Simulation summary

compound & space group & case & method & result & experimental value \\
\hline
ZrAu$_{2}$Ga & Fm$\bar{3}$m & (110)-oriented surface, slab thickness = 4.6 Å & HSE & calculated bandgap energy 0.00 eV & - \\
PtF$_{4}$ & I4$_{1}$md & - & BLYP & ΔE$_{f}$ -1.47 eV/atom & PtF4 (Fdd2): formation enthalpy -681.2 kJ/mol, or -1.412 eV per atom (at 298 K, by solution calorimetry) \\